{"compound": "tetragonal cesium superoxide", "method": "DFT-PBEsol", "mean atomic volume [Å3/atom]": 22, "measured": "volume 24.55 Å³/atom (diffraction)"}